- wurtzite InP [P63mc]: DFT-PBE volume per atom 26.3 Å³ per atom [experiment: InP (F-43m): volume 25.03 Å³/atom (diffraction)]